Simulation summary

orthorhombic Pd$_{8}$Ga$_{2}$Ge (space group No. 71) was studied in HSEsol, where its computed bandgap energy equals 0.0 eV.
A neutral vacant Si site (Va$_{\mathrm{Si}}$) (next to 4 Si) in tetragonal ordered Ge$_{0.375}$Si$_{0.625}$ (space group No. 115) (32-atom cell, Ge-rich) was studied in MACE-MPA-0 (machine-learned potential), where its defect formation enthalpy ΔH$_{f}$ equals 2.7 eV.
Within r²SCAN, monoclinic Cd$_{2}$Ta$_{2}$O$_{7}$ (space group No. 12) is found to have a threshold energy for strong absorption (10 per micrometer) of 4.533 eV, a spectral reflectance at 589 nm of 11.11 %, a 589 nm refractive index of 2.000, an Im(ñ) at 589 nm of 0.000, a 193 nm refractive index of 2.240 and an Im(ñ) at 193 nm of 0.719.
The (001) facet of orthorhombic Hf$_{2}$TiNi$_{2}$ (space group No. 71) (8.4 Å film) was studied in vdW-DF3-opt2 (remark: doubtful: it includes the strain energy of another functional's geometry), where its surface energy equals 2.3 J/m2.
The (110) surface of FeCo5 (space group P4/mmm) (5.2 Å film) was studied in r²SCAN, where its magnetization M equals 2.0 μ_B/atom.
The (110) facet of tetragonal Sr$_{3}$PbTe$_{4}$ (space group No. 123) (9.8 Å film) was studied in PET-OMAD-S (machine-learned potential), where its surface energy equals 0.3 J/m2.
The (110) facet of tetragonal TiHfCN (space group No. 123) (6.6 Å film) was studied in PET-OMAD-S (machine-learned potential), where its surface energy equals 1.7 J/m2.
Within PBEsol, orthorhombic TiCoAl$_{4}$ (space group No. 38) is found to have a DOS within ~0.2 eV of E$_{F}$ of 0.585 states/eV per atom.
Co substituting for P in CuPN2 (space group I-42d) (1 in 8) was studied in r²SCAN (remark: doubtful), where its ΔE$_{sub}$ equals 2.7 eV.
Within PBEsol, a neutral Se vacancy (next to 2 Cd and 4 Sn) in Cd3SnSe4 (space group P4/mmm) (32-atom cell, from the pure elements) is found to have a defect formation enthalpy ΔH$_{f}$ of 1.7 eV.
Within r²SCAN, an Au-on-Mg substitution (Au$_{\mathrm{Mg}}$) in tetragonal MgLa$_{4}$Cu (space group No. 123) (11.1% Au) is found to have a DOS within ~0.4 eV of E$_{F}$ of 1.201 states/eV per atom.
Within PBEsol, a S-on-O substitution (S$_{\mathrm{O}}$) (next to 1 W) in hexagonal WO$_{3}$ (space group No. 193) (1 in 18) is found to have a ΔE$_{sub}$ of 3.3 eV.
HfSnTe4 (space group No. 156) was studied in rVV10, where its DOS within ~0.4 eV of E$_{F}$ equals 0.377 states/eV per atom.
triclinic CdHg$_{3}$Mg$_{2}$O$_{6}$ (space group No. 1) was studied in PBEsol+D3(BJ), where its V/N equals 15 Å^3/atom.
orthorhombic La$_{8}$N$_{2}$P$_{4}$BiSb (space group No. 38) was studied in PBEsol, where its theoretical density equals 5.960 g cm⁻³, its average nearest-neighbor distance equals 2.682 Å, its a equals 14.59 Å, its lattice constant b equals 4.200 Å, its c-axis lattice parameter equals 14.50 Å and its mean Bi–neighbor distance (6 nearest neighbors) equals 3.432 Å.
Within PBEsol, the (101) facet of tetragonal VFe$_{2}$Pt$_{3}$ (space group No. 123) (10.5 Å film) is found to have a computed bandgap energy of 0.0 eV.
The (010) facet of orthorhombic TeSe (space group No. 19) (6.6 Å film) was studied in PBEsol+D3(BJ) (remark: doubtful: it includes the strain energy of another functional's geometry), where its surface energy equals 0.5 J/m2.
A La-on-Y substitution (La$_{\mathrm{Y}}$) (15-fold site) in hexagonal Y$_{5}$Sb$_{3}$ (space group No. 193) (1 in 20) was studied in PET-MAD-S 1.6 (machine-learned potential), where its ΔE$_{sub}$ equals 0.1 eV.
The (110) facet of tetragonal LaYInGa (space group No. 99) (10.4 Å film) was studied in r2SCAN+SOC, where its surface energy equals 0.9 J/m2.
KLiTlSb (space group R3m) was studied in r²SCAN, where its conduction-band effective mass equals 0.29 mₑ.
Within r2SCAN+rVV10, a Ta-on-Pt substitution (Ta$_{\mathrm{Pt}}$) in 1T-PtS$_{2}$ (1 in 9) is found to have a ΔE$_{sub}$ of -1.1 eV.
Within OFR2, Sc8C4Sb2AsP (space group Imm2) is found to have a DOS within ~0.4 eV of E$_{F}$ of 0.271 states/eV per atom.
Within MACE-MPA-0 (machine-learned potential), SrNiCu2 (space group R-3m) is found to have a V/N of 20 Å^3/atom.
Within MS0, triclinic ordered Hf$_{0.25}$Ti$_{0.75}$Se$_{2}$ (space group No. 1) is found to have a reciprocal of the direction-averaged inverse hole effective mass of 0.287 mₑ.
The (010) surface of CaNb2O6 (space group C2/m) (3.8 Å film) was studied in SG4 (remark: doubtful: it includes the strain energy of another functional's geometry), where its surface energy equals 0.7 J/m2.
Within r2SCAN+SOC, an As-on-Ir substitution (As$_{\mathrm{Ir}}$) in L12 TiIr$_{3}$ (space group No. 221) (1 in 24) (remark: doubtful: it includes the strain energy of another functional's geometry) is found to have a ΔE$_{sub}$ of 0.5 eV.
Within PBEsol, a Pd-on-Si substitution (Pd$_{\mathrm{Si}}$) in hexagonal Co$_{3}$Si (space group No. 194) (1 in 6) is found to have a DOS within ~0.4 eV of E$_{F}$ of 1.287 states/eV per atom, a spin polarization P close to the Fermi level of -46.24 %, a total spin magnetic moment of the cell of 20.11 Bohr magnetons and a largest on-site spin moment of 1.205 Bohr magnetons.
The (110) facet of tetragonal MnFe$_{4}$Ni$_{5}$ (space group No. 83) (3.9 Å film) was studied in PBEsol, where its electron work function equals 4.3 eV.
Ba2ScRuO6 (space group Fm-3m) was studied in r²SCAN (remark: not the ground state), where its a equals 8.142 Å. As measured, it has a = 8.121 Å (powder, combined neutron and synchrotron X-ray Rietveld refinement).
Within r²SCAN, the (100) surface of MgNi2Si2 (space group I4/mmm) (9.5 Å film) is found to have an average nearest-neighbor distance of 2.346 Å, a separation of the film's two opposite outermost atomic planes of 7.998 Å and a shortest interatomic distance of 2.202 Å.
A Co-on-Ni substitution (Co$_{\mathrm{Ni}}$) (14-fold site) in orthorhombic Ni$_{3}$B (space group No. 63) (1 in 18) was studied in HSE06, where its DOS within ~0.4 eV of E$_{F}$ equals 0.381 states/eV per atom, its spin polarization P close to the Fermi level equals -4.78 %, its total spin magnetic moment of the cell equals 2.505 Bohr magnetons and its largest on-site spin moment equals 1.915 Bohr magnetons.
Within PBEsol, the (001) surface of ZrPdSn (space group Pnma) (11.8 Å film) is found to have a DOS within ~0.2 eV of E$_{F}$ of 0.788 states/eV per atom.